According to rVV10, C5H3ClN2O2 in P1 (under an applied pressure of 4 GPa) has a lowest photon energy hν with α ≥ 10 μm⁻¹ of 2.311 eV, a reflectance at 589 nm of 21.19 %, a real part of the complex refractive index at 589 nm of 2.706, an extinction coefficient k at 589 nm of 0.018, a real part of the complex refractive index at 193 nm of 1.504 and an extinction coefficient k at 193 nm of 0.556.

According to r²SCAN, FeSi2 in Cmce (-1.5% biaxial strain in the (100) plane) (remark: doubtful: two programs disagree under PBEsol) has a directional harmonic mean hole mass ⟨1/m_h*⟩⁻¹ of 0.254 m0. Experimentally, unstrained FeSi2 (Cmce) has a hole mass of 0.9 m_e (multi-band fit to Udono's measured conductivity).

According to r²SCAN, AuAlTeSe in P4mm (at 2 GPa) has a ΔV/V_0 of -2.536 %.

At the SG4 level, Mg4PtPdGe2 in P-6m2 shows a V/N of 17.5 Å³/atom.

According to r²SCAN, Hf3TaBi2As2 in P3m1 (in the unit cell of Hf3ZrBi2As2) has a mean nearest-neighbour distance of 2.735 angstrom and an average nearest-neighbor distance at the 3-coordinate Ta site of 2.589 angstrom.

According to LDA, ZrPtSi in P6_3mc has a D(E) averaged from about 0.2 eV below to about 0.2 eV above E_F of 0.255 states/eV per atom.

At the MACE-MPA-0 (machine-learned potential) level, Pt3Pd2In in Fddd (under an applied pressure of 2.5 GPa) shows a V/N of 16.0 Å³/atom.

According to LDA, Mn3Pt5 in P4/mmm (remark: not the ground state) has a D(E) averaged from about 0.2 eV below to about 0.2 eV above E_F of 1.067 states/eV per atom, a spin polarisation of the electronic states near the Fermi level of 25.27 % and a highest spin magnetic moment among all atomic sites of 3.518 μ_B.

At the HSE06+D3 level, C4H5NO3 in P2_12_12_1 (under an applied pressure of 2 GPa) shows a theoretical band gap E_g of 5.75 eV.

According to r²SCAN, NaGaSbH in P6_3mc has a density ρ of 4.086 g/cc, a mean nearest-neighbour distance of 2.116 angstrom, a length of lattice vector a of 4.258 angstrom, a c-axis lattice parameter of 11.15 angstrom and an average nearest-neighbor distance at the 3-coordinate Sb site of 2.654 angstrom.

At the PBEsol level, U2Fe2Sn in P4/mbm shows a D(E) averaged from about 0.2 eV below to about 0.2 eV above E_F of 0.866 states/eV per atom.

According to HSE06, Mn2GeCl6 in C2/m (AFM ↑↓↑↓) has a net magnetic moment μ of 0.00 μB per atom.

At the SevenNet-0 (machine-learned potential) level, Cu2Al9 in P2_1/c (remark: without LO-TO splitting) shows a highest Γ-point phonon frequency of 327 cm^-1.

According to mBEEF, Co3Cu in P-6m2 (remark: doubtful: it includes the strain energy of another functional's geometry) has a formation energy per atom of 0.05 eV per atom.

According to PET-MAD-S 1.6 (machine-learned potential), V5Se4 in I4/m (+0.75% biaxial strain in the (001) plane) has a strain energy E_s of 1.131 meV atom⁻¹ and an average in-plane stress (tensile positive) of 1.546 GPa.

According to MACE-MPA-0 (machine-learned potential), SbInO3 in Cm (remark: without LO-TO splitting) has a highest Γ-point phonon frequency of 632 cm^-1.

According to r²SCAN, ordered ScTe0.5S0.5 in R3m has a theoretical band gap E_g of 0.00 eV.

At the PBEsol level, Ti2FeCo2 in Immm (uniaxially strained by +2% along [001]) shows a V/N of 12.8 Å³/atom.

At the PBEsol level, YLuSc2O6 in P-3m1 (remark: doubtful) shows a directional harmonic mean hole mass ⟨1/m_h*⟩⁻¹ of 0.933 m0.

According to PBEsol, Zr2Ir in I4/mcm has a formation energy per atom of -0.68 eV per atom.

According to HSE06, Sr4Ga6O12S in I-43m has a theoretical band gap E_g of 3.83 eV.

According to PBEsol, Bi2SbS4 in Imma (remark: without LO-TO splitting) has a highest Γ-point phonon frequency of 270 cm^-1.

According to HSE06, wurtzite MnTe in P6_3mc ((10-10) biaxial strain, ε = +2%) (remark: not the ground state) has a highest spin magnetic moment among all atomic sites of 4.538 μ_B. Measurements on unstrained MnTe (NiAs type, P63/mmc) find an ordered moment of 5 μB (for Mn).

At the SevenNet-0+D3(BJ) (machine-learned potential) level, Bi2Se3 in C2/m (under an applied pressure of 1 GPa) shows a V/N of 26.4 Å³/atom. As measured, Bi2Se3 (R-3m) at ambient pressure has a volume of 28.38 Å³/atom (diffraction).

At the r²SCAN level, BaNiF6 in R-3m shows a V/N of 13.4 Å³/atom.

At the PBEsol level, PuAsTe in P4/nmm shows a net magnetic moment μ of 1.58 μB per atom.

At the PBEsol level, CuSbF6 in P-3m1 shows a V/N of 17.4 Å³/atom.

According to r²SCAN+D3(BJ), C4H6N4O3Se2 in P-1 (remark: doubtful) has a directional harmonic mean hole mass ⟨1/m_h*⟩⁻¹ of 5.952 m0.

At the rSCAN level, Na2InBiI6 in R3 (remark: doubtful: it includes the strain energy of another functional's geometry) shows a formation energy per atom of -1.03 eV per atom.

According to LDA, Al3Ga3S6TeSe2 in Cm ((001) biaxial strain, ε = +1%) has a directional harmonic mean hole mass ⟨1/m_h*⟩⁻¹ of 0.752 m0.

According to HSE06, Ni7Cu2 in C2/m (in the unit cell of Pd7Cu2) (remark: doubtful: the cell isn't fully relaxed) has a net magnetic moment μ of 0.77 μB per atom.

According to MS-B86bl, Rh2Pd2SbAs in P4mm (uniaxially strained by -2% along [110]) has a D(E) averaged from about 0.2 eV below to about 0.2 eV above E_F of 0.155 states/eV per atom.